In the lab, PbO (P4/nmm) at ambient pressure shows a smallest direct gap of 2.84 eV (300 K, optical absorption). We ran HSEsol on orthorhombic lead(II) oxide (pressurized to 2 GPa) and found that its computed Eg (direct) is 3.109 eV.
When InGa3P4 in P3m1 (biaxially strained by -2% in the (10-10) plane) is calculated with HSE06, the computed Eg (direct) is 1.541 eV.